PET-OMat-S (machine-learned potential) run on Mo2N3W [P63/mmc, #194] finished: atomic volume = 10.1 Å³/atom
PBE run on ferroelectric LiO3Ta, under biaxial strain of -2.4% in the (0001) plane finished: atomic volume = 10.5 Å³/atom [experimental value: unstrained LiO3Ta (R3c): volume 10.57 Å³/atom (293 K, diffraction)]